Calculated properties

Compound, Symmetry, System, Method, Remark, Result, experiment
ReBaO3, P6_3mc, -1% biaxial strain in the (0001) plane, PBEsol, -, strain normal to the (0001) plane 0.073 %, -
ordered Ge0.25Si0.75, P3m1, -2% biaxial strain in the (10-10) plane, LDA, without LO-TO splitting, highest zone-center phonon 512 cm-1, "Ge0.25Si0.75 (diamond-type random alloy, Fd-3m): highest zone-centre phonon 502 cm⁻¹ (film, 300 K, Raman scattering)"
ordered Sn0.5GeSi1.5N4, C2, -, PET-OMat-S (machine-learned potential), -, lowest optical phonon at the zone centre (negative if imaginary) 138.8 cm⁻¹, -
LaTaO4 (lanthanum tantalate), P2/c, -, SevenNet-0+D3(BJ) (machine-learned potential), -, formation energy -3.35 eV/atom, -
BN (boron nitride), P-6m2, +3% biaxial strain in the (0001) plane, r2SCAN+rVV10, -, volume 9.3 Å³/atom, unstrained BN (F-43m): volume 5.91 Å³/atom (diffraction)
ordered CdS0.2Se0.8, R3m, +1% biaxial strain in the (001) plane, Stillinger-Weber (force field), -, volume 27.5 Å³/atom, -
Zr2CO, Fd-3m, -, LDA, -, volume 12.0 Å³/atom, -
Zn2SSe, P3m1, -, PBEsol, -, formation energy -0.73 eV/atom, -
2H delafossite copper aluminum oxide, -, -, SevenNet-0 (machine-learned potential), -, volume 10.2 Å³/atom, volume 9.99 Å³/atom (diffraction)
cadmium gallate spinel, -, -, LDA, -, volume 11.3 Å³/atom, -
cubic strontium titanate, -, "+2% uniaxial strain along [110], other dimensions held", rSCAN, -, "energy relative to the unstrained cell 4.557 meV/atom; uniaxial stress, positive in tension 6.756 GPa", -
TaZrBa2O6, P4/mmm, -, SevenNet-0 (machine-learned potential), without LO-TO splitting, highest zone-center phonon 563 cm-1, -
WTaSe4, P-3m1, -, rSCAN, -, density of states within about 0.4 eV of the Fermi level 0.332 states/eV per atom, -
ordered Sc0.5Al0.5N, P4/mmm, "+1.6% biaxial strain in the (110) plane, other dimensions held", GW (G0W0 from PBEsol), -, calculated smallest direct gap 1.903 eV, -
Cu2SnSiO6, R3, -, MACE-MPA-0 (machine-learned potential), -, volume 10.9 Å³/atom, -
Sn2CuCo, P-3m1, -1.5% biaxial strain in the (11-20) plane, MS2, -, density of states within about 0.2 eV of the Fermi level 0.573 states/eV per atom; mean Fermi velocity 6.057 10⁵ m/s, -
CuScSiO4, I212121, at 3 GPa, r²SCAN, -, hole mass (harmonic mean over directions) 3.356 m_e, -
CrTaC2, P-6m2, at 20 GPa, PBE, -, calculated band gap 0.00 eV, -
Zn3SeTe2, I4/mmm, -, PET-OMAD-S (machine-learned potential), -, elastic constant C44 24.76 GPa, -
NbZrSn2O6, Pmm2, -, optB88-vdW, -, formation energy -2.48 eV/atom, -
Cs6Ba3FeSb4, P63/mmc, -, PBE, -, formation energy -0.39 eV/atom, -
wurtzite CuCl, P63mc, -, PET-MAD-S 1.6+D3(BJ) (machine-learned potential), -, energy relative to the I41/amd structure -18.31 meV/atom, -
Ta4CN, P31m, -, PBE+rVV10L, doubtful: it includes the strain energy of another functional's geometry, formation energy -0.80 eV/atom, -
ordered Zr0.5Ti0.5O2, C2/m, +0.8% uniaxial strain along [010], PBEsol, -, volume 13.3 Å³/atom, -
Co2NiSi6, P-3m1, -2.4% biaxial strain in the (0001) plane, PBEsol, -, lattice constant a 3.682 Å; lattice constant c 9.384 Å; density 5.200 g/cm³; mean distance to the nearest neighbour 2.270 Å; shortest distance from Ni to its first shell of neighbours 2.288 Å; longest distance from Ni to its first shell of neighbours 2.361 Å, -
TaGe2 (tantalum digermanide), P6_222, -, PBEsol, -, calculated band gap 0.00 eV, "band gap 0 eV (C40, a metal, no gap)"
EuPd2Si2, I4/mmm, -, SevenNet-0 (machine-learned potential), -, volume 18.2 Å³/atom, -
ordered ZnSn0.5Si0.5O3, R3, +2.4% biaxial strain in the (0001) plane, GW (G0W0 from PBE), -, calculated band gap 3.75 eV, -
SnPbCTe, R3m, +1% uniaxial strain along [11-20], rev-vdW-DF2, -, volume 25.2 Å³/atom, -
MoZrTe4, P2/m, -, rVV10, -, formation energy -0.38 eV/atom, -
ordered GeS0.375Se0.625, C2/m, -, PET-MAD-S 1.6 (machine-learned potential), -, volume 21.5 Å³/atom, -
HfNCl (hafnium nitride chloride), -, free-standing 2D crystal, PET-OMAD-S (machine-learned potential), -, mean in-plane Young's modulus of the sheet 125.1 N/m, -